Simulation summary

Compound  Space group  System  Functional  Volume [Å³ per atom]  experiment
AlB2-type B2Ta  -  -0.75% (0001) biaxial strain  DFT (PBE)  9.1  unstrained B2Ta (P6/mmm): volume = 8.81 Å³/atom (diffraction)
MgLa2BiO6 (magnesium lanthanum bismuth oxide)  R-3, no. 148  at 8 GPa  DFT (PBEsol)  13.1  -
MoSeTe3W  P3m1, no. 156  -2.25% (0001) biaxial strain  rev-vdW-DF2  23.3  -
C5GeSi4  R3m, no. 160  -  rev-vdW-DF2  10.8  -
AuCuV2Se4 (gold copper vanadium selenide)  P-6m2, no. 187  at 10 GPa  SevenNet-l3i5 (machine-learned potential)  16.7  -
PdSi (palladium silicide)  Pmmn, no. 59  -  DFT (PBEsol)  13.9  PdSi (Pnma): volume = 14.65 Å³/atom (diffraction)
CdS  R3m  -  DFT (PBE)  26.1  CdS (F-43m): volume = 24.81 Å³/atom (diffraction)
W-Mo-Ir-Cu compound WMoIrCu  Pmm2, no. 25  -  DFT (PBEsol)  14.1  -